DFT results

Q: What does r2SCAN with independent particles and HSE06's gap give for CsZn4P3 [P4/mmm] (gap: HSE06, wavelength: 589, thickness: 500)?
A: The high-frequency dielectric constant ε∞ in the independent-particle approximation is 8.69.

Q: What does r2SCAN with independent particles and G0W0's gap give for NaReO4 [I4_1/a] (gap: G0W0, wavelength: 589, thickness: 500)?
A: The high-frequency dielectric constant ε∞ in the independent-particle approximation is 3.44.

Q: What does r2SCAN+rVV10 with independent particles and HSE06's gap give for GeSeS [Pmm2] (gap: HSE06, wavelength: 589, thickness: 500)?
A: The high-frequency dielectric constant ε∞ in the independent-particle approximation is 6.44.

Q: What does r2SCAN+rVV10 with independent particles and HSE06's gap give for Sn5Sb2Te6Se2 [P-3m1] (gap: HSE06, wavelength: 589, thickness: 500)?
A: The high-frequency dielectric constant ε∞ in the independent-particle approximation is 43.94.

Task: estimate the r2SCAN with independent particles and HSE06's gap result for Pb2O3 [R-3c] (gap: HSE06, wavelength: 589, thickness: 500).
Answer: high-frequency dielectric constant ε∞ in the independent-particle approximation 5.13

Task: estimate the r2SCAN with independent particles and HSE06's gap result for LaBO3 [Pnma] (gap: HSE06, wavelength: 589, thickness: 500).
Answer: high-frequency dielectric constant ε∞ in the independent-particle approximation 3.35

Q: What does r2SCAN+rVV10 with independent particles and HSE06's gap give for Cs2SnI6 double perovskite (gap: HSE06, wavelength: 589, thickness: 500)?
A: The high-frequency dielectric constant ε∞ in the independent-particle approximation is 4.81.

Q: What does r2SCAN with independent particles and HSE06's gap give for LuAgF4 [I4/mcm] (gap: HSE06, wavelength: 589, thickness: 500)?
A: The high-frequency dielectric constant ε∞ in the independent-particle approximation is 2.59.

Task: estimate the r2SCAN with independent particles and HSE06's gap result for SrPb2TeO6 [R-3] (gap: HSE06, wavelength: 589, thickness: 500).
Answer: high-frequency dielectric constant ε∞ in the independent-particle approximation 4.53

Q: What does r2SCAN+U with independent particles and r2SCAN+U's gap give for KFeO2 [Pna2_1] (gap: own, wavelength: 589, thickness: 500)?
A: The high-frequency dielectric constant ε∞ in the independent-particle approximation is 3.65.

Q: What does r2SCAN with independent particles and HSE06's gap give for Ga3Al5O12 [R3] (gap: HSE06, wavelength: 589, thickness: 500)?
A: The high-frequency dielectric constant ε∞ in the independent-particle approximation is 3.19.

Task: estimate the r2SCAN with independent particles and HSE06's gap result for LiCaC2N [Cm] (gap: HSE06, wavelength: 589, thickness: 500).
Answer: high-frequency dielectric constant ε∞ in the independent-particle approximation 4.61

Task: estimate the PBE with independent particles and HSE06's gap result for SmHoIn2O6 [Amm2] (gap: HSE06, wavelength: 589, thickness: 500).
Answer: high-frequency dielectric constant ε∞ in the independent-particle approximation 4.34

Task: estimate the r2SCAN+D4 with independent particles and HSE06's gap result for Y2CdSeS3 [R-3m] (gap: HSE06, wavelength: 589, thickness: 500).
Answer: high-frequency dielectric constant ε∞ in the independent-particle approximation 5.63

Q: What does r2SCAN with independent particles and HSE06's gap give for Ba3GaSnH5 [R3m] (gap: HSE06, wavelength: 589, thickness: 500)?
A: The high-frequency dielectric constant ε∞ in the independent-particle approximation is 7.46.

Task: estimate the r2SCAN+rVV10 with independent particles and HSE06's gap result for antimonselite (Sb2Se3) (gap: HSE06, wavelength: 589, thickness: 500).
Answer: high-frequency dielectric constant ε∞ in the independent-particle approximation 15.16
Experimentally, Sb2Se3 (Pnma) has an electronic permittivity of 13.7 (Sb2S3 type, single crystal, in the basal plane, 300 K, infrared reflectivity).

Q: What does r2SCAN+rVV10 with independent particles and HSE06's gap give for Na2PdBr5 [P-1] (gap: HSE06, wavelength: 589, thickness: 500)?
A: The high-frequency dielectric constant ε∞ in the independent-particle approximation is 8.83.

Task: estimate the r2SCAN with independent particles and HSE06's gap result for GaPO4 [C2] (gap: HSE06, wavelength: 589, thickness: 500).
Answer: high-frequency dielectric constant ε∞ in the independent-particle approximation 2.15
When GaPO4 (P3121) is measured, the electronic permittivity is 2.57 (optical).